Formula & Space group & System & observed & Method & Remark & Result \\
\hline
monoclinic ordered Cd0.375Zn0.625Te & Cm & Sb on the Te site (Sb_Te) (site 6 of 8), substituted fraction x = 1/24 & - & hybrid DFT (HSE06) & doubtful: a missing or small moment may come from starting with too little spin, or none & calculated width of the largest electronic gap close to EF 1.217 eV; net spin magnetisation per cell 0.000 μB; largest atomic spin magnetic moment 0.000 μB \\
monoclinic La3NOS2 & C2/m & Cl on the S site (Cl_S) (6-fold site), substituted fraction x = 1/8 & - & hybrid DFT (HSE06) & - & calculated width of the largest electronic gap close to EF 2.716 eV; calculated occupied-unoccupied gap 0.000 eV \\
monoclinic AgO3Te & P21/m & Bi on the Te site (Bi_Te) (6-fold site), substituted fraction x = 1/8 & - & hybrid DFT (HSE06) & - & calculated width of the largest electronic gap close to EF 1.130 eV; calculated occupied-unoccupied gap 0.680 eV; net spin magnetisation per cell 1 μB; largest atomic spin magnetic moment 0.431 μB \\
trigonal Hf3S7Se3Sn2 & P3m1 & P on the Se site (P_Se) (site 3 of 3), substituted fraction x = 1/9 & - & r2SCAN+rVV10 & doubtful: the moment doesn't fit the electron count, so bands are partly filled on this k-mesh & calculated width of the largest electronic gap close to EF 0.414 eV; calculated occupied-unoccupied gap 0.000 eV \\
cubic antiperovskite Ca3GeO & - & S on the O site (S_O), substituted fraction x = 1/8 & Ca3GeO (Imma): optical gap 0.8 eV (from a Tauc plot for a direct gap, at room temperature, by diffuse reflectance, on a pressed powder) & hybrid DFT (HSE06) & - & calculated width of the largest electronic gap close to EF 0.535 eV; calculated occupied-unoccupied gap 0.535 eV \\
BiBrSe & - & ultrathin sheet & - & HSE12s & - & calculated width of the largest electronic gap close to EF 2.191 eV; calculated occupied-unoccupied gap 2.191 eV \\
triclinic Cd3Pb3S5Se & P1 & neutral Cd-site vacancy (V_Cd) (site 2 of 3), periodic cell with 24 atoms & - & hybrid DFT (HSE06) & - & calculated width of the largest electronic gap close to EF 1.223 eV; calculated occupied-unoccupied gap 0.219 eV \\
triclinic Si5Sn & P1 & Ge on the Si site (Ge_Si) (site 8 of 10), substituted fraction x = 1/30 & - & evGW0@r2SCAN & - & calculated width of the largest electronic gap close to EF 0.595 eV; calculated occupied-unoccupied gap 0.595 eV \\